Computed values

Task: estimate the optPBE-vdW result for a Te_Cl center (site 1 of 2) in Ag1 Cl6 Cs2 Pb1 [No. 87] (site fraction 1/18).
Answer: density of states within about 0.4 eV of the Fermi level 0.307 states/eV per atom

Task: estimate the vdW-DF-cx result for Ir1 Pt2 Rh1 Sc2 Zn2 [No. 115].
Answer: density of states within about 0.4 eV of the Fermi level 0.399 states/eV per atom

Task: estimate the r2SCAN+SOC result for RuPtZnAl [F-43m].
Answer: density of states within about 0.2 eV of the Fermi level 0.277 states/eV per atom and mean Fermi velocity 8.090 10⁵ m/s

Q: What does BEEF-vdW give for Au1 La1 O3 [No. 11]?
A: The hole mass (harmonic mean over directions) is 1.943 m_e.

Task: estimate the r2SCAN+rVV10 result for Au4 Fe1 Mn1 Pd3 [No. 8].
Answer: calculated band gap 0.00 eV

Q: What does HSE give for a C_S center (site 3 of 3) in hexagonal Ga2S3 (site fraction 1/18)?
A: The calculated widest gap near the Fermi level is 2.631 eV, the calculated gap between filled and empty levels is 2.631 eV, the net spin moment of the cell is 2 μB and the largest spin moment on one atom is 1.098 μB.
In the lab, undoped Ga2S3 (monoclinic, Cc) shows a band gap of 3.05 eV (single crystal, 300 K, thermoreflectance).

Q: What does WC give for a Cl_Se center (site 1 of 3) in ordered Cd0.5Hg0.5Se0.5Te0.5 [No. 156] (site fraction 1/9) (remark: doubtful)?
A: The net spin moment of the cell is 0.404 μB and the largest spin moment on one atom is 0.037 μB.

Q: What does HSE give for Ag2 V3(110) surface [No. 139] (8.5 Å thick film)?
A: The density of states within about 0.2 eV of the Fermi level is 0.554 states/eV per atom.

Q: What does r²SCAN give for a V_F (q = 0) center (site 3 of 3) in Cr1 F6 In1 Sc1 [No. 5] (27-atom supercell)?
A: The net spin moment of the cell is 13 μB and the largest spin moment on one atom is 3.495 μB.

Q: What does r²SCAN give for P1 Sc1 Se1 Zr1(11-20) surface [No. 160] (5.5 Å thick film)?
A: The density of states within about 0.2 eV of the Fermi level is 0.553 states/eV per atom.

Task: estimate the DFT-LDA result for a Li_i (q = 0) center in Na2 O3 Pd1 [No. 12] (36-atom supercell).
Answer: net spin moment of the cell 0.999 μB and largest spin moment on one atom 0.487 μB

Q: What does rMS-RPBEl give for B1 Ir1 N1 Sr1 [No. 129]?
A: The density of states within about 0.2 eV of the Fermi level is 0.427 states/eV per atom.